DFT results

Within rVV10, a sheet of SnS (Cmc21) (1 layer) is found to have a calculated smallest direct gap of 1.550 eV. In experiments on bulk SnS (orthorhombic puckered-layer (Pmcn), Pnma), the smallest direct gap is 1.28 eV (300 K, polarized reflection/transmission).
Within HISS+SOC, a nanosheet of HgPH3 (P2_1/m, monoclinic) (3 layers) is found to have a calculated smallest direct gap of 3.017 eV.
Within hybrid DFT (HSE06), Al3RhS6 (R-3, rhombohedral) is found to have a calculated smallest direct gap of 2.221 eV and a hole mass (harmonic mean over directions) of 0.639 m_e.
The (100) surface of Ag2GeSSe2 (Cmc21) (6.1 Å film) was studied in HISS, where its calculated smallest direct gap equals 2.644 eV.
Within HSE06+D3(BJ), a nanosheet of RhTeBr (P3m1, trigonal) (3 layers) is found to have a calculated smallest direct gap of 1.395 eV.
Within hybrid DFT (HSE06), the (110) surface of RbLiZnO2 (C2/m) (12.7 Å film) is found to have a calculated smallest direct gap of 2.912 eV.
Ga5PAs3Sb (Cm) was studied in HISS+SOC, where its calculated smallest direct gap equals 1.395 eV and its hole mass (harmonic mean over directions) equals 0.154 m_e.
Within DFT-PBEsol, the (10-10) face of GaScN2 (R-3m, rhombohedral) (5.4 Å film) is found to have a calculated smallest direct gap of 0.890 eV.
The (11-20) surface of Mg2PbS3 (P-3m1) (5.7 Å film) was studied in HISS, where its calculated smallest direct gap equals 1.058 eV.
PbAt2 (R-3m, rhombohedral) was studied in hybrid DFT (HSE06), where its calculated smallest direct gap equals 2.156 eV and its hole mass (harmonic mean over directions) equals 0.554 m_e.
Within HISS, NbPo2H (R3m, rhombohedral) is found to have a calculated smallest direct gap of 1.803 eV.
Within hybrid DFT (HSE06), the (1 0 0) face of TaYO4 (Pmn2_1, orthorhombic) (5.3 Å film) is found to have a calculated smallest direct gap of 4.935 eV. Experimentally, bulk TaYO4 (C2/c) has an optical gap of 5.0 eV (single crystal, absorption edge from Tauc plots of polarized transmittance).
Within HSEsol, a nanosheet of Pd2GeO6 (C2/m, monoclinic) (1 layer) is found to have a calculated smallest direct gap of 3.498 eV and a hole mass (harmonic mean over directions) of 5.271 m_e.
Within DFT-PBEsol, a (100) slab of BiMgS2Br (about 13 Å thick (on the ordered crystal's own axes), with Sb for the outermost Bi) is found to have a calculated smallest direct gap of 1.285 eV.
The (0001) surface of Mg3V2O8 (R-3m) (9.1 Å film) was studied in DFT-PBEsol, where its calculated smallest direct gap equals 1.511 eV. Experiment gives bulk Mg3V2O8 (Cmce) an optical gap of 3.85 eV (fundamental absorption boundary, optical absorption).
IrRaNaH6 (F-43m, cubic) was studied in r2SCAN+rVV10+SOC, where its calculated smallest direct gap equals 3.271 eV.